## palladium(II) chloride [C2/m]
optB86b-vdW results
average volume per atom: 23.2 Å3/atom
lab value: PdCl2 (Pnnm): volume = 23.33 Å³/atom (diffraction)